the AuCs3Ge4 (001) surface (Pmmn, no. 59) (film 12.2 angstroms in thickness) was studied in HSE, where its surface energy per unit area equals 0.4 J m-2.

the FeMnSnTa (110) surface (F-43m, no. 216) (film 8.6 angstroms in thickness) was studied in HSE, where its calculated band-gap energy equals 0.0 eV.

the AgSe2Y (11-20) surface (P-3m1, no. 164) (film 12.1 angstroms in thickness) was studied in DFT-LDA, where its conduction band minimum below the vacuum level equals 4.1 eV.

the Ag9Cu (110) surface (P4/m, no. 83) (film 4.5 angstroms in thickness) was studied in r²SCAN+D3(BJ)-ATM+SOC (remark: doubtful: the k-mesh, or the interpolation on it, may be too coarse), where its workfunction equals 4.1 eV.

beta-NaFeO2-type GeN2Zn was studied in HSE, where its a-axis lattice constant equals 5.452 Å, its lattice constant b equals 6.436 Å and its unit-cell edge length c equals 5.184 Å. In the lab, it shows a = 5.45 Å (powder, neutron diffraction, on the paper's own axes).

A scandium-for-titanium substitution (Sc_{Ti}) in NiAs-type SeTi (1 of 18 replaced) was studied in optB86b-vdW, where its D(E) averaged from about 0.4 eV below to about 0.4 eV above E_F equals 0.736 states/eV per atom.

Within r²SCAN, CsKO (C2/m, no. 12) (remark: doubtful: it relaxed to a cell whose proportions differ from the given one's by over 8%) is found to have a calculated band-gap energy of 1.2 eV.

Within HSE, a neutral Zn-on-Mg antisite in MgHgZn2Te4 (R3m) (32-atom cell) is found to have a calculated maximum gap around the Fermi energy of 1.257 eV and a calculated gap between the highest occupied and lowest unoccupied levels of 1.257 eV.

In4Cu4BiSb3 (P-43m) was studied in PET-OMat-S (machine-learned potential), where its cell volume per atom equals 23 Å3/atom.

A lead-for-tin substitution (Pb_{Sn}) in Bi2SnZn (I-42d, no. 122) (1 of 8 replaced) was studied in N12 (remark: doubtful: it includes the strain energy of another functional's geometry), where its ΔE_sub equals 0.4 eV.

Within HSE, the AsCa2H (100) surface (P4/nmm, no. 129) (film 8.7 angstroms in thickness) is found to have a conduction band minimum below the vacuum level of 1.3 eV.

Within HISS, the (010) surface of BaSbAs (P21/m) (4.3 Å film) (remark: doubtful: it includes the strain energy of another functional's geometry) is found to have a surface energy per unit area of 0.5 J m-2.

A neutral Ti-on-Nb antisite (next to 1 C and 5 N) in Ti3Nb2CN4 (I4mm) (50-atom cell, from the pure elements) was studied in GGA-PBEsol, where its energy of formation equals -1.4 eV.

Within r²SCAN, a neutral vacant oxygen site (Va_{O}) (4-fold site) in BaO6Ti4 (P4/mmm, no. 123) (supercell of 33 atoms) is found to have an avg. 1NN radial relaxation around the defect (+ outward, − inward) of 0.005 Å and a largest atomic shift in the host crystal of 0.037 Å.

the PPtRu (110) surface (F-43m, no. 216) (film 11.8 angstroms in thickness) was studied in GGA-PBEsol, where its workfunction equals 5.0 eV.

Within GGA-PBEsol, the (0001) surface of Co2Sn3 (P63/mmc) (18.9 Å film) is found to have a D(E) averaged from about 0.2 eV below to about 0.2 eV above E_F of 0.704 states/eV per atom.